First-principles data

Formula & Space group & measured & Functional & Shear modulus G [GPa] & E [GPa] & Negative ratio of transverse to axial strain & Mass per unit volume [g/cm^3] & Bulk modulus [GPa] & Elastic anisotropy (universal index) \\
\hline
Fe4O5F3 & P1 & - & r2SCAN+U & 65.9 & 172 & 0.30 & 4.64 & 132 & 1.7 \\
La$_2$NiPdSi$_4$ & Amm2, orthorhombic & - & r2SCAN meta-GGA & 63.2 & 160 & 0.26 & 6.12 & 112 & 0.21 \\
Sc2Rh2Ga3Ge & Cm & - & r2SCAN meta-GGA & 49.2 & 131 & 0.33 & 7.29 & 128 & 1.1 \\
BaCuGa & P2$_1$3, cubic & - & r2SCAN meta-GGA & 19.9 & 52.0 & 0.31 & 5.84 & 45.6 & 0.05 \\
La3Co2Zn2 & C2/m & - & r2SCAN meta-GGA & 16.1 & 43.7 & 0.36 & 6.56 & 51.3 & 1.0 \\
BaHfS$_3$ & C2/m, monoclinic & - & r2SCAN+rVV10 & 18.3 & 48.6 & 0.33 & 5.43 & 45.2 & 7.7 \\
BLi$_2$NaO$_3$ & P2$_1$/c, monoclinic & density = 2.28 g/cm³ (single crystal, directly measured density) & r2SCAN meta-GGA & 38.5 & 97.6 & 0.27 & 2.36 & 68.3 & 0.48 \\
Nb2InC MAX phase & P63/mmc & density = 8.3 g/cm³ & r2SCAN meta-GGA & 104 & 260 & 0.24 & 8.21 & 170 & 0.08 \\
Br$_{12}$La$_7$P & R$\bar{3}$, rhombohedral & - & r2SCAN+rVV10 & 10.9 & 27.9 & 0.28 & 4.75 & 20.6 & 2.7 \\
NiAs-type RhTe & - & - & r2SCAN meta-GGA & 38.1 & 104 & 0.37 & 9.58 & 135 & 0.13 \\
Ba$_7$Pd$_4$Pt & Cm, monoclinic & - & r2SCAN meta-GGA & 10.5 & 27.7 & 0.32 & 5.97 & 25.9 & 0.84 \\
In$_3$Mg$_4$ & P6$_3$/m, hexagonal & - & r2SCAN meta-GGA & 9.7 & 27.0 & 0.40 & 4.56 & 44.1 & 0.72 \\
BCFeSc & P4/nmm, tetragonal & - & r2SCAN meta-GGA & 104 & 258 & 0.24 & 4.71 & 165 & 0.47 \\
Co$_3$Fe$_4$ & I4/mmm, tetragonal & - & r2SCAN meta-GGA & 110 & 279 & 0.27 & 8.27 & 198 & 0.48 \\
C25H31O2Rh & P1 & - & r2SCAN+rVV10 & 6.6 & 16.8 & 0.28 & 1.57 & 12.4 & 2.3 \\
orthorhombic Mo$_3$O$_{12}$Y$_2$ & Pbcn, orthorhombic & Mo3O12Y2 (tetragonal, P-421m): density = 4.79 g/cm³ & r2SCAN meta-GGA & 16.3 & 41.5 & 0.28 & 3.08 & 27.4 & 1.1 \\
CaGe$_2$MnPt & I$\bar{4}$m2, tetragonal & - & r2SCAN meta-GGA & 49.6 & 127 & 0.28 & 7.86 & 93.6 & 0.10 \\
Ag$_2$Mn$_3$O$_{14}$P$_4$ & P$\bar{1}$, triclinic & - & r2SCAN+U & 34.2 & 92.1 & 0.35 & 4.42 & 100 & 0.74 \\
LaPt2CuAl & I-4m2 & - & r2SCAN meta-GGA & 23.9 & 67.5 & 0.41 & 10.8 & 123 & 0.58 \\
P$_5$SSc$_6$ & C2/m, monoclinic & - & r2SCAN meta-GGA & 73.8 & 179 & 0.21 & 3.39 & 104 & 0.25 \\
CoFe2Se4 & Cm & - & r2SCAN meta-GGA & 35.4 & 90.0 & 0.27 & 6.43 & 65.8 & 0.11 \\
Ba$_2$CuO$_4$ & I4/mmm, tetragonal & - & r2SCAN meta-GGA & 47.5 & 123 & 0.29 & 6.44 & 99.0 & 0.33 \\
Mg4InSn5 & P4/mmm & - & r2SCAN meta-GGA & 8.2 & 23.2 & 0.42 & 5.50 & 46.6 & 1.1 \\
LaFeRhGe2 & I-4m2 & - & r2SCAN meta-GGA & 42.4 & 113 & 0.33 & 7.91 & 111 & 0.61 \\
Ca$_6$CuSb$_2$ & P$\bar{6}$2m, hexagonal & - & r2SCAN+rVV10 & 25.4 & 62.2 & 0.22 & 3.37 & 37.4 & 0.08 \\
La2PtAu3Ga4 & P-4m2 & - & r2SCAN meta-GGA & 30.4 & 83.4 & 0.37 & 10.9 & 106 & 0.54 \\
Ga$_2$Mg$_8$Pd & C2/m, monoclinic & - & r2SCAN meta-GGA & 27.2 & 69.4 & 0.27 & 3.37 & 51.0 & 0.88 \\
C$_5$N$_3$Ti$_{16}$ & Cm, monoclinic & - & r2SCAN meta-GGA & 84.0 & 216 & 0.28 & 4.67 & 166 & 0.33 \\
Mg3Pt3Al2 & P63/mcm & - & r2SCAN meta-GGA & 32.5 & 89.4 & 0.37 & 8.96 & 119 & 0.69 \\
GdB6 & Pm-3m & Young's modulus = 209 GPa (polycrystal, 96.7% dense), density = 5.32 g/cm³ (cubic, theoretical density), bulk modulus = 190 GPa (single crystal, 298 K, X-ray compression) & r2SCAN meta-GGA & 103 & 259 & 0.26 & 5.35 & 179 & 2.9 \\
GdPtGe & Pnma & - & r2SCAN meta-GGA & 57.1 & 149 & 0.30 & 11.9 & 123 & 0.22 \\
CaMg2Ag4Zn & R-3m & - & r2SCAN meta-GGA & 17.3 & 46.6 & 0.35 & 6.12 & 46.2 & 4.3 \\